DFT results

Calculations on beta-brass (CuZn) (space group #221) (biaxially strained by -0.75% in the (111) plane) with PBEsol yield a lattice constant a of 2.904 Å, a density of 8.747 g/cm³, a mean distance to the nearest neighbour of 2.508 Å, a shortest distance from Cu to its first shell of neighbours of 2.508 Å, a longest distance from Cu to its first shell of neighbours of 2.535 Å and a strain normal to the (111) plane of 0.497 %. As measured, unstrained CuZn (zhanghengite, Pm-3m) has a density of 8.32 g/cm³ (calculated from X-ray cell). As measured, unstrained CuZn (β, CsCl type, Pm-3m) has a = 2.948 Å.
With r2SCAN, we obtain for lapieite (CuNiSbS3) (biaxially strained by -1% in the (001) plane) a lattice constant a of 4.851 Å, a lattice constant b of 7.362 Å, a lattice constant c of 12.43 Å, a density of 5.092 g/cm³, a mean distance to the nearest neighbour of 2.272 Å and a shortest distance from Cu to its first shell of neighbours of 2.254 Å. In experiments on CuNiSbS3 (P212121), a = 4.9, b = 7.422, c = 12.508 Å (X-ray diffraction, on the paper's own axes). In experiments on unstrained CuNiSbS3 (lapieite, P212121), the density is 4.966 g/cm³ (calculated from X-ray cell).
Calculations on molybdenum digermanide (MoGe2) (space group #180) with r2SCAN yield a lattice constant a of 4.806 Å, a lattice constant c of 6.765 Å, a density of 8.882 g/cm³, a mean distance to the nearest neighbour of 2.647 Å, a shortest distance from Mo to its first shell of neighbours of 2.648 Å and a longest distance from Mo to its first shell of neighbours of 2.776 Å. In experiments on MoGe2 (β, MoSi2 type, I4/mmm), the density is 8.91 g/cm³ (X-ray).
With HSE06, we obtain for CsRbCa2Bi2 (space group P4mm) a lattice constant a of 5.501 Å, a lattice constant c of 8.861 Å, a density of 4.437 g/cm³ and a mean distance to the nearest neighbour of 3.473 Å.
Calculations on HfTiS3Se (space group #6) (biaxially strained by +1% in the (100) plane) with HSE06+D3 yield a lattice constant a of 5.998 Å, a lattice constant b of 3.573 Å, a lattice constant c of 6.185 Å, a density of 5.030 g/cm³, a mean distance to the nearest neighbour of 2.473 Å and a shortest distance from S to its first shell of neighbours of 2.444 Å.
With PBEsol, we obtain for La2FeAlSe6 (space group #225) a lattice constant a of 9.620 Å, a density of 6.226 g/cm³ and a mean distance to the nearest neighbour of 2.582 Å.
Calculations on AuCu3 (space group #25) with r2SCAN yield a lattice constant a of 2.701 Å, a lattice constant b of 4.298 Å, a lattice constant c of 4.549 Å, a density of 12.19 g/cm³ and a mean distance to the nearest neighbour of 2.580 Å.
With r2SCAN, we obtain for Sr4AuCu3 (space group #25) a lattice constant a of 4.437 Å, a lattice constant b of 4.479 Å, a lattice constant c of 11.51 Å, a density of 5.357 g/cm³ and a mean distance to the nearest neighbour of 2.881 Å.